crystal, space group, case, functional, remark, result, measured
Mn4Ru3Ga2, P-1, -, DFT (r2SCAN), -, density 8.89 g/cm³; energy above competing phases 39 meV/atom; cohesive energy 4.42 eV/atom; states at Fermi level 0.43 per eV per atom, -
YAgW2O8, C2/m, -, DFT (r2SCAN), -, formation energy -2.48 eV per atom, -
BeGeN2, Pna21, -, DFT (r2SCAN), -, shear modulus 157 GPa; Young's modulus 377 GPa, -
CaFe2P2, I4/mmm, -, DFT (r2SCAN), -, volume 16.0 Å³ per atom, volume = 14.84 Å³/atom (diffraction)
TlCa2Cl5, "P2_1/c, monoclinic", -, r²SCAN+rVV10, -, formation energy -2.42 eV per atom, -
Cd2AuAlS4, "Fmm2, orthorhombic", -, DD-RSH-CAM with spin-orbit coupling, -, theoretical excess of the least direct gap over the band gap by DD-RSH-CAM 0.57 eV, -
6H-perovskite Ba3SmIr2O9, -, -, DFT (r2SCAN), -, volume 14.9 Å³ per atom, volume = 14.98 Å³/atom (diffraction)
NiCu15(20-21) surface, "P-6m2, hexagonal", spin-unpolarized, DFT (r2SCAN), -, surface energy 1.73 J/m², -
rhombohedral Bi2Te3, -, -, rev-vdW-DF2, -, volume 34.9 Å³ per atom, volume = 33.87 Å³/atom (diffraction)
Ag3Au2Sn, "Fddd, orthorhombic", -, DFT (r2SCAN), -, magnetic moment 0.00 μB per atom, -
natisite-type Li2VSiO5, -, -, DFT (r2SCAN), -, largest atomic moment 0.70 μB; magnetisation 0.00 T; lead of parallel spins over the best other order -1 meV per magnetic atom, "ordered moment = 0.63 μB (for V, at 1.44 K, by neutron diffraction, on a powder)"
Zr5Se4(210) surface, "I4/m, tetragonal", -, DFT (r2SCAN), -, surface energy 0.72 J/m², -
V3Sn(130) surface, "Cmcm, orthorhombic", -, DFT (r2SCAN), -, work function 4.11 eV, -
Y2Se3, R-3m, -, r²SCAN+D4, -, bulk modulus 28 GPa, -
Dy3Fe2Si3, "Cmcm, orthorhombic", -, DFT (r2SCAN), -, bulk modulus 94 GPa, -
CaPtCu4(10-10) surface, "P-6m2, hexagonal", -, RPBE, -, adsorption energy of O by RPBE -0.862 eV; adsorption energy of OOH by RPBE 3.81 eV; adsorption energy of O less that of OOH by RPBE -4.68 eV, -
TaMoReS6, "P1, triclinic", -, r²SCAN+rVV10, -, volume 18.3 Å³ per atom, -
TiZn4, "Imma, orthorhombic", -, DFT (PBEsol), -, formation energy -0.16 eV per atom, -
In2Se2S, R3m, -, r²SCAN with spin-orbit coupling, -, spin splitting at the valence edge in r2SCAN 0.000 meV; linear coefficient of the valence edge's spin splitting in r2SCAN 0.00 eV Å; share of Rashba's pattern in the valence edge's spins in r2SCAN 0.00 %; spin splitting at the conduction edge in r2SCAN 0.000 meV; linear coefficient of the conduction edge's spin splitting in r2SCAN 0.09 eV Å, -
AgIn3As2Te2, P-4m2, start: HSE06, G0W0@HSE06, -, least direct gap by G0W0 from HSE06 0.53 eV; excess of the least direct gap over the band gap by G0W0 from HSE06 0.00 eV, -
CaCu2In(001) surface, "Pmma, orthorhombic", -, DFT (r2SCAN), "on (001), C next to Ca, H to Ca and In", barrier to splitting adsorbed CH4 in r2SCAN 1.52 eV; barrier to splitting gaseous CH4 in r2SCAN 1.413 eV; transition-state energy for splitting CH4 in r2SCAN 1.41 eV, -
Nb2Cr2C3, "R-3m, rhombohedral", -, DFT (r2SCAN), -, density 6.86 g/cm³; energy above competing phases 41 meV/atom; cohesive energy 6.43 eV/atom; states at Fermi level 0.27 per eV per atom, -
CaRhBi(201) surface, "Pnma, orthorhombic", -, r²SCAN+rVV10, -, work function 3.42 eV, -
Sr3In2(PO4)4, "P2_1/c, monoclinic", -, hybrid DFT (HSE06), -, theoretical least direct gap 5.89 eV; theoretical band gap with spin-orbit coupling 5.89 eV; density 4.21 g/cm³; energy above competing phases -11 meV/atom, -
Ca3Ti2O7, "I4/mmm, tetragonal", -, hybrid DFT (HSE06), -, theoretical least direct gap 3.89 eV; density 3.81 g/cm³, "Ca3Ti2O7 (Cmc21): band gap = 3.94 eV (single crystal, 300 K, optical absorption), density = 3.75 g/cm³ (annealed at 1200 C)"
CuNbO3, "C2/m, monoclinic", -, DFT (r2SCAN), -, "density-of-states mass of the electrons 8.25 mₑ; density-of-states mass of the holes 17.44 mₑ; electrons' least distance to the next band, among the states near their edge 0.42 eV; electron mass in the lightest direction 1.51 mₑ; electron mass in the heaviest direction 49.73 mₑ; distance from the electrons' edge to the other spin's 0.00 eV", -
Co3Al2Si, "P-3m1, trigonal", -, DFT (r2SCAN), -, largest atomic moment 0.66 μB; magnetisation 0.26 T; size of the spin polarisation at Fermi level 55 %; lead of parallel spins over the best other order 8 meV per magnetic atom, -
Fe8Al, "R-3, rhombohedral", -, DFT (r2SCAN), -, magnetic moment 2.24 μB per atom, -
β-TaON, "P2_1/c, monoclinic", "gap: G0W0, wavelength: 589, thickness: 500", "r²SCAN with independent particles and G0W0's gap, at 589 nm", -, "refractive index at 589 nm, if that lies below the direct gap 2.84; birefringence at 589 nm, if that lies below the direct gap 0.250", -
LaAu3Zn2, "P6/mmm, hexagonal", -, DFT (r2SCAN), -, volume 19.8 Å³ per atom, -
ordered Sr0.875Ca0.125CrO4, "P1, triclinic", -, DFT (r2SCAN), -, magnetic moment 0.00 μB per atom, -
Al2Si2O7(11-1) surface, "C2/c, monoclinic", -, DFT (r2SCAN), -, semilocal electron affinity 2.32 eV; semilocal ionisation energy 8.40 eV, -